Computed values

Within PBEsol, CrTe (I-4m2, tetragonal) (remark: not the ground state) is found to have a lattice parameter a of 4.931 Å, a c-axis length of 4.128 Å, a crystallographic density D<sub>x</sub> of 5.942 g/cc and an average nearest-neighbour interatomic distance of 2.673 Å. Experimentally, NbO4Sc (monoclinic wolframite-type, P2/c) has a band gap of 4.8 eV (powder, UV-vis diffuse reflectance). Within evGW0@r2SCAN, NbO<sub>4</sub>Sc (Cmmm, orthorhombic) is found to have a computed minimum direct band gap of 3.936 eV. C<sub>18</sub>H<sub>10</sub>Cl<sub>2</sub>O<sub>2</sub>S<sub>2</sub> (P-1, triclinic) (-0.75% uniaxial strain along [100]) was studied in rVV10, where its ΔE vs. the undeformed cell equals 0.075 meV per atom and its applied uniaxial stress (σ > 0 for tension) equals -0.113 GPa. C<sub>4</sub>H<sub>4</sub>N<sub>6</sub>S<sub>2</sub> (C2/c, monoclinic) (at 4 GPa) was studied in rVV10, where its reciprocal of the direction-averaged inverse hole effective mass equals 2.078 mₑ. Within HSE06+D3, C<sub>14</sub>H<sub>24</sub>Ge<sub>2</sub> (C2/m, monoclinic) (at 4 GPa) is found to have a cell volume per atom of 8.2 Å^3/atom. Within PBEsol, ordered Sc<sub>0.4</sub>Al<sub>0.4</sub>Ga<sub>0.2</sub>N (R-3m, rhombohedral) is found to have a minimum optical phonon frequency ω<sub>min</sub> at the Γ point (imaginary modes negative) of 113.3 1/cm, an average ε<sub>∞</sub> of 7.839, a long-wavelength refractive index n<sub>∞</sub> averaged over polarisation directions of 2.800 and a n<sub>e</sub> − n<sub>o</sub> of -0.061. Within r2SCAN+rVV10, La<sub>2</sub>LiMgRh<sub>2</sub>Si<sub>4</sub> (C222, orthorhombic) is found to have a density of electronic states g(E) within roughly 0.2 eV on either side of the Fermi level of 0.588 states/eV per atom. Within PBEsol, MnPt<sub>14</sub>Sn (P4/mmm, tetragonal) is found to have a magnetic moment of 0.27 μB per atom. When Co2Ta (Fd-3m) is measured, the volume is 12.59 Å³/atom (diffraction). Co<sub>2</sub>Ta (Fd-3m, cubic) was studied in PBEsol, where its cell volume per atom equals 12.2 Å^3/atom. Within r²SCAN, Fe2Si (P-3m1) (+1.6% uniaxial strain along [0001]) (remark: doubtful) is found to have a density of electronic states g(E) within roughly 0.2 eV on either side of the Fermi level of 0.360 states/eV per atom, a spin polarization near the Fermi level of 60.85 % and a largest on-site spin moment of 2.770 Bohr magnetons. When CKN (cubic, Fm-3m) is measured, the bulk modulus is 14.3 GPa (single crystal, 298 K, derived from single-crystal elastic constants). Within LDA, antiferroelectric CKN is found to have a B<sub>0</sub> of 22 GPa. Na8Mo2N4SO3 (P1) (at 7.5 GPa) was studied in r²SCAN, where its cell volume per atom equals 14.1 Å^3/atom. C18H12N6NiS4 (P-1) (at 3 GPa) was studied in r2SCAN+D3(BJ), where its minimum optical phonon frequency ω<sub>min</sub> at the Γ point (imaginary modes negative) equals 54.65 1/cm. Ga2Al4N3As3 (P3m1) was studied in TM, where its density of electronic states g(E) within roughly 0.4 eV on either side of the Fermi level equals 0.078 states/eV per atom. Cd<sub>2</sub>PbRb<sub>2</sub>Se<sub>4</sub> (C2/m, monoclinic) was studied in LDA, where its cell volume per atom equals 28.8 Å^3/atom. Within SevenNet-l3i5 (machine-learned potential), YSi2 (P6/mmm) (-2% uniaxial strain along [0001]) is found to have a ΔE vs. the undeformed cell of 2.726 meV per atom and an applied uniaxial stress (σ > 0 for tension) of -2.256 GPa.